Computed values

Calculations on the (010) Ag$_2$HgSiSe$_3$Te surface (Cm, monoclinic) (12.5 Å slab) with vdW-DF2 yield a computed energy band gap of 0.8 eV.

Calculations on the (10-10) surface of LuIrSn (P-62m) (12.9 Å film) with r2SCAN+SOC yield a computed energy band gap of 0.0 eV.

Calculations on Ga$_5$PAs$_2$Sb$_2$ (I-4m2, tetragonal) with HSEsol yield a computed energy band gap of 0.8 eV.

Calculations on CaMgW$_2$O$_8$ (I-4, tetragonal) with DFT-HSE06 yield a computed energy band gap of 5.1 eV.

In experiments on Sr2SnO4 (Cmce), the optical gap is 4.6 eV (roughly, at an unstated temperature, by optical absorption). With DFT-HSE06, we obtain for Sr$_2$SnO$_4$ (distrontium stannate) (Fddd, orthorhombic) a computed energy band gap of 4.1 eV.

With DFT-HSE06, we obtain for the (110) Sr$_2$InSn surface (Fm-3m, cubic) (11.3 Å slab) a computed energy band gap of 0.0 eV.

With DFT-HSE06, we obtain for the (010) PbCd$_3$S$_4$ surface (Cm, monoclinic) (6.3 Å slab) a computed energy band gap of 2.5 eV.

With vdW-DF3-opt1, we obtain for the (110) surface of MgZrIrAl (F-43m) (9.0 Å film) a computed energy band gap of 0.0 eV.

Calculations on the (110) Ru$_2$GeSn surface (P4/mmm, tetragonal) (6.5 Å slab) with DFT-r2SCAN yield a computed energy band gap of 0.0 eV.

With r2SCAN+rVV10, we obtain for the (11-20) Co$_5$Cu$_2$ surface (R-3m, rhombohedral) (3.7 Å slab) a computed energy band gap of 0.0 eV.

Calculations on the (101) Sc$_3$PdNi$_2$ surface (P4/mmm, tetragonal) (12.0 Å slab) with DFT-HSE06 yield a computed energy band gap of 0.0 eV.

With HSEsol, we obtain for the (10-10) Sc$_4$PdNi$_3$ surface (R-3m, rhombohedral) (5.2 Å slab) a computed energy band gap of 0.0 eV.

Calculations on K$_5$HBr$_4$ (I4/mmm, tetragonal) with optB88-vdW yield a computed energy band gap of 3.3 eV.

With DFT-PBEsol, we obtain for the (110) RhNi$_4$Al$_5$ surface (P4/mmm, tetragonal) (6.1 Å slab) a computed energy band gap of 0.0 eV.

With WC, we obtain for a thin (001)-oriented layer of InSn$_2$ (~7 Å thick, outermost Sn replaced by Si) a computed energy band gap of 0.0 eV.

With DFT-HSE06, we obtain for the (110) surface of Ba2SeTe (P4/mmm) (6.8 Å film) a computed energy band gap of 2.8 eV.

With rVV10, we obtain for a sheet of HfSn2S4Se2 (C2/m) (1 layer) a computed energy band gap of 0.3 eV.

Calculations on the (100) surface of SrCo2PAs (I4mm) (5.7 Å film) with rMS-RPBEl yield a computed energy band gap of 0.0 eV.

With DFT-PBEsol, we obtain for Hf2CrIn (P4/mmm) a computed energy band gap of 0.0 eV.

Calculations on the (010) NbRu$_4$CuAl$_4$ surface (Amm2, orthorhombic) (6.3 Å slab) with DFT-HSE06 yield a computed energy band gap of 0.0 eV.

Calculations on Sr$_2$CaGa$_2$P$_4$ (P1, triclinic) with DFT-PBEsol yield a computed energy band gap of 0.9 eV.

Calculations on Cr12GaSn2 (I4/m) with SCAN yield a computed energy band gap of 0.0 eV.

Calculations on the (10-10) Ca$_3$Pd$_2$Ga$_3$Ge surface (P-62m, hexagonal) (12.6 Å slab) with DFT-PBEsol yield a computed energy band gap of 0.0 eV.

Calculations on MgZn$_4$Se$_5$ (I-4, tetragonal) with r2SCAN+D4+SOC yield a computed energy band gap of 2.0 eV.

Calculations on Ti$_3$V (Cmcm, orthorhombic) with DFT-HSE06 yield a computed energy band gap of 0.0 eV.

Calculations on IrAsTe (Pmn21) with DFT-HSE06 yield a computed energy band gap of 0.6 eV.

Measurements on bulk AlCu (body-centered orthorhombic) find a band gap of 0 eV (metallic, no gap). With HSE12, we obtain for the (010) surface of AlCu (P21/m) (11.9 Å film) a computed energy band gap of 0.0 eV.

Calculations on the (010) face of Ge3SSeTe (#8) (5.9 Å thick layer) with HSEsol yield a computed energy band gap of 0.9 eV.

With DFT-PBEsol, we obtain for the (001) Y$_6$CoCu$_5$ surface (Immm, orthorhombic) (14.4 Å slab) a computed energy band gap of 0.0 eV.

Calculations on the (100) Sc$_2$Cr$_2$CSi$_2$ surface (C2/m, monoclinic) (4.2 Å slab) with HSE12s yield a computed energy band gap of 0.0 eV.

Calculations on K$_2$Na$_2$ZnCd$_3$Bi$_2$Sb$_2$ (Cm, monoclinic) with DFT-r2SCAN yield a computed energy band gap of 0.0 eV.

Calculations on the (100) InSnBi surface (I4mm, tetragonal) (3.6 Å slab) with DFT-r2SCAN yield a computed energy band gap of 0.0 eV.